Calculated properties

ordered Zr0.25Hf0.75N (space group R-3m) by SevenNet-l3i5 (machine-learned potential) (remark: without LO-TO splitting) => top zone-centre optical mode 474 cm⁻¹
rock-salt SnSe (space group Fm-3m) by LDA => mean atomic volume 25.5 A^3/atom [lab value: volume = 27.27 Å³/atom (diffraction)]
Ti8C5 (space group R-3m), -2.4% biaxial strain in the (0001) plane by PET-OMat-S (machine-learned potential) => mean atomic volume 12.0 A^3/atom
hexagonal zinc metatitanate by r²SCAN => direction-averaged hole mass mh (harmonic mean) 1.454 m₀
ZnTiCSe (space group R3m), on the lattice of ZnTiCS by GGA-PBE => isotropic shear modulus μ (Hill approximation) 24.86 GPa, VRH Young's modulus 67.68 GPa, elastic constant C11 128.9 GPa, elastic constant C12 54.50 GPa, elastic constant C13 50.71 GPa
Ga4Al2P3Sb3 (space group P-4m2), +1.2% uniaxial strain along [110] by GLLB-SC => direction-averaged hole mass mh (harmonic mean) 0.143 m₀
CrMoCSi (space group R3m) by r²SCAN => D(E) averaged from about 0.2 eV below to about 0.2 eV above EF 0.792 states/eV per atom, ⟨vF⟩ 3.160 10⁵ m/s
MnFeAlSb (space group P21), +3% uniaxial strain along [001], other dimensions held by GGA-PBE => mean nearest-neighbor separation 2.518 Å, shortest Al–neighbor distance in the first coordination shell 2.467 Å, distance from aluminum to the furthest atom in its first coordination sphere 3.172 Å
InCuBr3 (space group P21/c) by GGA-PBEsol => density 5.642 g/cm^3, mean nearest-neighbor separation 2.566 Å, lattice parameter along the a axis 4.021 Å, cell length b 13.35 Å, c 9.198 Å, interaxial angle β in the conventional cell 94.38 degrees
MgCd2ZnO4 (space group P3m1), -1.2% biaxial strain in the (10-10) plane by GGA-PBE => calculated band gap 0.22 eV
KVSn3O8 (space group Cm) by PBE+U => lattice parameter along the a axis 14.79 Å, cell length b 3.222 Å, c 10.49 Å, interaxial angle β in the conventional cell 133.8 degrees
NaAgBr2 (space group P4/mmm) by BLYP => mean atomic volume 27.9 A^3/atom
SbGaP2 (space group P3m1) by r²SCAN => D(E) averaged from about 0.2 eV below to about 0.2 eV above EF 0.363 states/eV per atom
rock-salt scandium bismuthide by GGA-PBEsol (remark: without LO-TO splitting) => top zone-centre optical mode 195 cm⁻¹
Cd3Zn5S5Se3 (space group Cm), -0.8% uniaxial strain along [010] by SevenNet-0 (machine-learned potential) => mean atomic volume 23.5 A^3/atom
Nb6CN2 (space group P312) by SevenNet-0 (machine-learned potential) => K0 269 GPa